{"formula": "MgVO3", "sg": "P-1", "xc": "r2SCAN+U", "site magnetic moment (max.) [Bohr magnetons]": 0.74, "magnetic polarization J [T]": 0.00, "energy by which FM order is favored over the best competing order [meV per magnetic atom]": -4}
{"formula": "hexagonal iron germanide", "xc": "r2SCAN+rVV10", "remark": "the magnetic order is undecided", "total magnetic moment per atom [μ_B/atom]": 0.00, "expt.": "FeGe (cubic B20, P213): saturation moment per atom = 0.5 μB"}
{"formula": "luzonite-type Ga3InN4", "xc": "r²SCAN", "V/N [Å^3/atom]": 12.3}
{"formula": "K2NiF4-type barium orthostannate", "case": "gap: HSE06, wavelength: 470, thickness: 500", "xc": "r²SCAN", "calculated E_P at the smallest direct gap [eV]": 2.50}
{"formula": "Ti4MnBi2", "sg": "I4/mcm", "xc": "r2SCAN+rVV10, from the optical spectrum", "Drude plasma frequency [eV]": 1.72}
{"formula": "Al4C5Ta2", "sg": "R-3m", "xc": "r²SCAN", "polarization-dependent reflectance difference (633 nm) [points]": 19}
{"formula": "SiSn", "sg": "F-43m", "xc": "r²SCAN", "incompressibility [GPa]": 64}
{"formula": "AlB2O6Sc", "sg": "R-3", "xc": "r²SCAN", "incompressibility [GPa]": 200}
{"formula": "KLuO2", "sg": "R-3m", "case": "(10-14) slab", "xc": "r²SCAN", "E_surf [J m-2]": 0.70}
{"formula": "GeMg2N4Sn", "sg": "Pc", "case": "temperature: 300, mass of: Mg, mass: 72.6", "xc": "Boltzmann equation in r2SCAN, with Mg's mass set to 72.6", "orientation-averaged phonon thermal conductivity at room temperature from the Boltzmann transport equation using r²SCAN and a modified mass for one element [W m⁻¹ K⁻¹]": 45.94, "phonon thermal conductivity κ_ph in the highest-κ direction at room temperature, from the Boltzmann equation with r2SCAN and a modified mass for one element [W m⁻¹ K⁻¹]": 49.49, "lowest directional κ_L at room temperature (r2SCAN, phonon BTE, mass of one element altered) [W m⁻¹ K⁻¹]": 44.12, "lattice thermal conductivity anisotropy κ_max/κ_min at room temperature with one element's mass changed (BTE, r2SCAN)": 1.12, "κ_lat (avg., isotopically pure, 300 K, r2SCAN-BTE, mass of one element modified) [W m⁻¹ K⁻¹]": 50.99, "average phonon linewidth-to-frequency ratio at room temperature from the r2SCAN Boltzmann transport equation with the mass of one element modified [%]": 0.51}
{"formula": "quaternary Heusler AlCoFeTi", "xc": "r²SCAN", "E_form [eV per atom]": -0.47}
{"formula": "CdI2-type silicon disulfide", "sg": "P-3m1", "xc": "r2SCAN+rVV10", "E_form [eV per atom]": -0.66, "expt.": "SiS2 (Ibam): formation enthalpy = -250.6 kJ/mol (298 K)"}
{"formula": "Al3Br12La", "sg": "P3121", "xc": "DD-RSH-CAM with spin-orbit coupling", "calculated smallest vertical gap relative to the band gap E_g, both from DD-RSH-CAM [eV]": 0.00}
{"formula": "MgSc2S3", "sg": "C2/m", "case": "spin-orbit: if heavy", "xc": "r²SCAN", "r2SCAN electron-phonon resistivity at room temperature in the lowest-resistivity direction, including any SOC correction [μΩ-cm]": 44.18, "resistivity anisotropy ρ_max/ρ_min (r2SCAN, with any spin-orbit correction)": 1.45, "phonon contribution to the resistivity at 77 K from Ziman's formula with the r2SCAN functional and any spin-orbit coupling (SOC) correction [μΩ-cm]": 7.88, "temperature coefficient of the phonon-limited resistivity at room temperature [% per K]": 0.364, "r2SCAN Drude scattering time τ of electrons at room temperature, including any SOC correction [fs]": 6.2, "unscreened plasma frequency (r2SCAN, spin-orbit corrected where applicable) [eV]": 3.98}
{"formula": "LaB3O6", "sg": "C2/c", "xc": "Boltzmann equation in the hybrid HSE06", "off-diagonal share of the lattice thermal conductivity at room temperature in an HSE06 BTE calculation [%]": 8.67, "ratio of maximum to minimum directional lattice thermal conductivity at room temperature from the Boltzmann transport equation with HSE06": 3.35, "κ_L along the lowest-κ direction at room temperature (HSE06, BTE) [W m⁻¹ K⁻¹]": 2.77, "avg. phonon linewidth/frequency (300 K, BTE, HSE06) [%]": 1.76, "orientation-averaged phonon thermal conductivity at room temperature calculated with the HSE06 hybrid functional [W m⁻¹ K⁻¹]": 5}
{"formula": "Sc2In2N", "sg": "R-3m", "xc": "r²SCAN", "V/N [Å^3/atom]": 19.0}
{"formula": "Ca3IrSi3", "sg": "Imm2", "xc": "r²SCAN", "total magnetic moment per atom [μ_B/atom]": 0.00}
{"formula": "AlMo3Nb3Sn", "sg": "R3", "case": "(21-31) slab", "xc": "r²SCAN", "E_surf [J m-2]": 2.47}
{"formula": "Li2SnTeO6", "sg": "Pnn2", "xc": "r²SCAN", "shear modulus μ [GPa]": 64, "elastic modulus [GPa]": 162}
{"formula": "Cd2S3SeZn2", "sg": "C2", "xc": "strained cells' levels (r2SCAN, without spin-orbit coupling)", "electron DP constant [eV]": 5.1}
{"formula": "Ag4InMg", "sg": "C2/m", "xc": "Meep, on r2SCAN", "248 nm extinction ratio as a wire-grid polarizer [dB]": 10.6, "transmittance of the wire-grid polariser at a wavelength of 248 nm [%]": 36}
{"formula": "O20Sn9Ti", "sg": "Cmmm", "xc": "r²SCAN", "V/N [Å^3/atom]": 11.9}
{"formula": "B2Ir3Th", "sg": "P6/mmm", "xc": "r²SCAN", "incompressibility [GPa]": 269}
{"formula": "C49 hafnium disilicide", "xc": "r2SCAN, harmonic", "maximum phonon wavenumber at the r2SCAN level [cm^-1]": 463, "lowest r2SCAN phonon frequency at zone-boundary points q = G/2 (negative if imaginary) [cm^-1]": 75, "upper bound of the lowest-frequency phonon gap divided by its lower bound (r²SCAN calculation, 1 without a gap)": 1.223}